{"formula": "La1 Pt2 Ti1 Zn1", "sg": "I4̄m2", "case": "+0.75% biaxial strain in the (100) plane", "xc": "SevenNet-l3i5 (machine-learned potential)", "remark": "without LO-TO splitting", "highest-frequency Γ mode without LO–TO splitting [cm^-1]": 200}
{"formula": "Cs1 In2 Na1 Si2", "sg": "P4mm", "xc": "DFT (PBEsol)", "remark": "without LO-TO splitting", "highest-frequency Γ mode without LO–TO splitting [cm^-1]": 261}
{"formula": "yttrium vanadate", "sg": "I4₁/amd", "case": "+3% shear strain between [001] and [100]", "experimental value": "unstrained YVO4 (I41/amd): highest zone-centre phonon = 891 cm⁻¹ (powder, FT-Raman)", "xc": "r2SCAN meta-GGA", "remark": "without LO-TO splitting", "highest-frequency Γ mode without LO–TO splitting [cm^-1]": 916}
{"formula": "C1 Mg1 Sc1 Y2", "sg": "P4/mmm", "xc": "DFT (PBEsol)", "remark": "without LO-TO splitting", "highest-frequency Γ mode without LO–TO splitting [cm^-1]": 386}
{"formula": "CaRhAg", "sg": "Imma", "xc": "DFT (PBEsol)", "remark": "without LO-TO splitting", "highest-frequency Γ mode without LO–TO splitting [cm^-1]": 250}
{"formula": "Mn4Pd3Cu", "sg": "P4/mmm", "xc": "PET-OMat-S (machine-learned potential)", "remark": "not the ground state; without LO-TO splitting", "highest-frequency Γ mode without LO–TO splitting [cm^-1]": 217}
{"formula": "Mo1 Pd1 Ti4", "sg": "P4/mmm", "xc": "MACE-MPA-0 (machine-learned potential)", "remark": "without LO-TO splitting", "highest-frequency Γ mode without LO–TO splitting [cm^-1]": 273}
{"formula": "Cr1 Ru1 Ta1 V1", "sg": "P4mm", "xc": "HSEsol", "remark": "without LO-TO splitting", "highest-frequency Γ mode without LO–TO splitting [cm^-1]": 373}
{"formula": "silver(I) hexafluoroantimonate", "sg": "R3̄", "xc": "r2SCAN meta-GGA", "remark": "doubtful: it relaxed to a cell whose proportions differ from the given one's by over 8%; without LO-TO splitting", "highest-frequency Γ mode without LO–TO splitting [cm^-1]": 631}
{"formula": "Pt1 S2 Se2 Ti1", "sg": "P3̄m1", "case": "at 4.5 GPa", "xc": "GFN1-xTB (tight binding)", "remark": "doubtful: it relaxed to a cell whose proportions differ from the given one's by over 8%; without LO-TO splitting", "highest-frequency Γ mode without LO–TO splitting [cm^-1]": 321}
{"formula": "TiTa2Nb3N6", "sg": "P3m1", "xc": "DFT (PBEsol)", "remark": "without LO-TO splitting", "highest-frequency Γ mode without LO–TO splitting [cm^-1]": 631}
{"formula": "Ag1 Nb1 O4 Rb2", "sg": "I4̄2m", "xc": "HSE06 hybrid DFT", "remark": "without LO-TO splitting", "highest-frequency Γ mode without LO–TO splitting [cm^-1]": 824}